Computed values

Within r2SCAN0, Na2Zn3(SeO3)4 in C2/c (on the r2SCAN structure) is found to have a calculated minimum direct band gap of 6.24 eV.
β-Ga2O3 in C2/m (structure from r2SCAN relaxation) was studied in QSGW with the vertex, where its calculated minimum direct band gap equals 5.79 eV. In the lab, it shows a smallest direct gap of 4.9 eV (β, ARPES).
BaCrO4 in Pnma was studied in r2SCANh, where its calculated minimum direct band gap equals 4.20 eV. In the lab, it shows a band gap of 2.6 eV.
Within HISS, scheelite SrWO4 in I4_1/a (structure from r2SCAN relaxation) is found to have a calculated minimum direct band gap of 6.86 eV.
Ag2GeS3 in Cmc21 (on the r2SCAN structure) was studied in PBE0, where its calculated minimum direct band gap equals 2.45 eV. As measured, it has a smallest direct gap of 2.13 eV (powder, UV-vis diffuse reflectance).
Within PBE0, TlCl in Pm-3m is found to have a calculated minimum direct band gap of 3.58 eV. In experiments on it, the smallest direct gap is 3.41 eV (CsCl structure, 4.2 K, X6+ to X6-).
K2PdSe10 in Pbam was studied in HSE06+D3, where its calculated minimum direct band gap equals 1.55 eV.
3R-ZrCl2 in R3m was studied in PBE0, where its calculated minimum direct band gap equals 2.87 eV.
Within LDA, Cs2ZnSn3Se8 in P2_12_12_1 is found to have a calculated minimum direct band gap of 0.86 eV. In experiments on it, the band gap is 2.12 eV (orthorhombic).
Within r2SCAN0, B2 CsAu is found to have a calculated minimum direct band gap of 2.73 eV.
Within rev-vdW-DF2, Tl2CdSnSe4 in I-42m is found to have a calculated minimum direct band gap of 0.59 eV. In experiments on it, the band gap is 1.39 eV (optical).
half-Heusler DyNiSb was studied in PBE (remark: 4f levels left out), where its calculated minimum direct band gap equals 1.17 eV.
RbY(TeO3)2 in Pnma (structure from r2SCAN relaxation) was studied in evGW0, where its calculated minimum direct band gap equals 5.62 eV.
Within RPBE, Ba2B6O9(OH)4 in P2_1 is found to have a calculated minimum direct band gap of 5.26 eV.
Sr2ZnSn2OS6 in P-42_1m (structure from r2SCAN relaxation) was studied in G0W0 from r2SCAN, where its calculated minimum direct band gap equals 3.82 eV. Measurements on it find a band gap of 3.52 eV.
scheelite-type CaMoO4 in I41/a (on the r2SCAN structure) was studied in DD-r2SCANH with spin-orbit coupling, where its calculated minimum direct band gap equals 6.08 eV. Experiment gives it a band gap of 3.79 eV (tetragonal scheelite, powder, UV-vis diffuse reflectance).